Simulation summary

SrIn2S4 (space group Pnma) was studied in r2SCAN+rVV10, where its shear elastic modulus equals 35 GPa and its Young's modulus of elasticity equals 90 GPa.
Mg2Cd2TeSe3 (space group C2) was studied in HSEsol, where its total magnetic moment per atom equals 0.0 μB/atom.
Lu2Si2O7 (space group P43212) was studied in an estimate of Ce³⁺'s light (r2SCAN+U ΔSCF and a learned potential's force constants), where its estimated Stokes shift of the Ce³⁺ emission equals 0.49 eV and its estimated spectral width of each of the two luminescence bands of trivalent cerium at 300 K equals 285 meV.
Within r2SCAN+rVV10, the CdZnGe2As4(101) surface (space group I-4) is found to have a surface energy of 0.8 J m⁻².
the Tl2CdBr2Cl2(010) surface (space group Ama2) was studied in r2SCAN+rVV10, where its ionization potential (IP) equals 6.3 eV.
CdGe2I6 (space group P-31m) was studied in r2SCAN+rVV10, where its bulk elastic modulus equals 18 GPa.
the NbTe5(041) surface (space group Cmcm) was studied in DFT-r2SCAN, where its surface energy equals 0.1 J m⁻².
Y2Os (space group I4/mcm) was studied in DFT-r2SCAN, where its mean atomic volume equals 24 Å³/atom.
the π-GdBO3(010) surface (space group C2/c) was studied in DFT-r2SCAN, where its surface energy equals 0.9 J m⁻².
Ti3Fe5P4 (space group Pm) was studied in DFT-r2SCAN, where its calculated density equals 6.22 g/cc, its energy relative to competing phases equals 27 meV atom⁻¹, its atomization energy per atom equals 5.05 eV atom⁻¹ and its total DOS at the Fermi energy equals 0.42 per eV per atom.
Ag3AsSe4 (space group P-43m) was studied in DFT-r2SCAN, where its calculated density equals 5.66 g/cc, its energy relative to competing phases equals 70 meV atom⁻¹, its atomization energy per atom equals 2.77 eV atom⁻¹ and its total DOS at the Fermi energy equals 0.29 per eV per atom.
Within scattering in proportion to the density of states in r2SCAN with spin-orbit coupling, Rb3AuPb4 (space group Pmmn) (temperature: 300, doping: 20) is found to have a Seebeck coefficient α with DOS-proportional scattering at an n-type carrier density of 10²⁰ cm⁻³ and 300 K of -98 μV K⁻¹ and a Seebeck coefficient at 300 K and a hole concentration of 10²⁰ cm⁻³ (scattering rate proportional to the DOS) of 125 μV K⁻¹.
Within DFT-r2SCAN, Y2Ir2Al (space group Immm) is found to have a total magnetic moment per atom of 0.0 μB/atom.
Within RPBE, the (010) surface of HoPdGa2 (space group Cmcm) is found to have a RPBE adsorption energy of C of 2.34 eV, an E_ads of CH3 (RPBE) of 0.85 eV and a ΔE(*C) − ΔE(*CH3) (GGA-RPBE) of 1.49 eV.
K2ZrO3 (space group Pnma) was studied in r2SCAN+rVV10, where its mean atomic volume equals 17 Å³/atom. Experimentally, it has a volume of 18.20 Å³/atom (diffraction).
The (112) surface of CuGeAs2 (space group I-42d) was studied in DFT-r2SCAN, where its surface energy equals 0.7 J m⁻².
SrWN3 (space group P1) was studied in DFT-HSE06, where its calculated energy gap equals 2.0 eV.
the HgGeTe(0001) surface (space group P3m1) was studied in r2SCAN+rVV10, where its surface energy equals 0.4 J m⁻².
Fe2Ni5Ga (space group Cmmm) was studied in DFT-r2SCAN, where its calculated density equals 8.75 g/cc, its energy relative to competing phases equals 43 meV atom⁻¹, its atomization energy per atom equals 4.58 eV atom⁻¹ and its total DOS at the Fermi energy equals 0.68 per eV per atom.
the HfTi3N(010) surface (space group Pmn2_1) was studied in the study of adsorption in HSE06+D4 (starting from r2SCAN's structures), where its hydrogen adsorption energy E_ads at the HSE06-D4 level equals -1.30 eV, its nitrogen adsorption energy E_ads at the HSE06-D4 level equals -3.10 eV and its HSE06+D4 adsorption energy difference (H minus N) equals 1.80 eV.
Within DFT-r2SCAN, Gd2In (space group P6_3/mmc) (remark: the magnetic order is undecided) is found to have a total magnetic moment per atom of 5.1 μB/atom.
MnIr3Al4 (space group Pmmm) was studied in DFT-r2SCAN, where its ΔE_f equals -0.8 eV atom⁻¹.
Within G0W0 from r2SCAN, TlGaTe2 (space group I4/mcm) (start: r²SCAN) is found to have a smallest vertical quasi-particle gap at the G₀W₀ level with an r²SCAN reference of 1.27 eV and an energy of the minimum direct gap above E_g in r²SCAN-based G₀W₀ of 0.02 eV.
the Nd3Ni2Sn7(100) surface (space group Cmmm) (spin-unpolarized) was studied in DFT-r2SCAN, where its surface energy equals 0.8 J m⁻².